Computed values

At the GFN1-xTB (tight binding) level, Ti5NbN6 (C2/m) (+3% isotropic strain within the (001) plane) shows an average volume per atom of 9 A^3/atom. According to PBE+U, Na2Cr2O3F2 (C2/m) has an average volume per atom of 13 A^3/atom. According to PBEsol, TiCrN2 (R-3m) has an average volume per atom of 9 A^3/atom. According to r2SCAN, TaNbGa6 (P4/mmm) (+3% biaxial strain in the (001) plane) has an average volume per atom of 16 A^3/atom. At the PET-OMAD-S (machine-learned potential) level, Mg2ZnO3 (P-3m1) (under uniaxial strain of -1% in the [0001] direction) shows an average volume per atom of 9 A^3/atom. According to PBEsol, Lu2YSc3O9 (P3m1) (+1.5% isotropic strain within the (0001) plane) has an average volume per atom of 12 A^3/atom. According to MACE-MPA-0 (machine-learned potential), ordered Sn0.5Ge0.5 (P6_3mc) has an average volume per atom of 29 A^3/atom. At the optB88-vdW level, ordered PbS0.5Te0.5 (R-3m) shows an average volume per atom of 32 A^3/atom. At the SCC-DFTB (tight binding) level, Ag (Fm-3m) (at 12 GPa) shows an average volume per atom of 17 A^3/atom. Experiment gives Ag (Fm-3m) at ambient pressure a volume of 16.87 Å³/atom (diffraction). At the rev-vdW-DF2 level, Mo3SnS8 (P-6m2) (+0.5% isotropic strain within the (0001) plane) shows an average volume per atom of 19 A^3/atom. At the PET-OMAD-S (machine-learned potential) level, MgSnN2 (R3m) (P = 2.5 GPa) shows an average volume per atom of 14 A^3/atom. At the MACE-MPA-0 (machine-learned potential) level, TiMo (Cmmm) shows an average volume per atom of 16 A^3/atom. At the PBEsol level, Cs2PbSnBr6 (P4/mmm) (P4/mmm configuration, 67% heteroatomic pairs) shows an average volume per atom of 39 A^3/atom. According to PBEsol, Ta2Si3C5 (R3m) has an average volume per atom of 12 A^3/atom. At the PBEsol level, Sc6InN7 (R-3m) (under uniaxial strain of -2% in the [11-20] direction) shows an average volume per atom of 11 A^3/atom. At the MACE-MPA-0 (machine-learned potential) level, alpha-AgSbS2 (C2/c) (under uniaxial strain of -0.75% in the [001] direction) shows an average volume per atom of 25 A^3/atom. In experiments on unstrained AgSbS2 (C2/c), the volume is 23.17 Å³/atom (diffraction).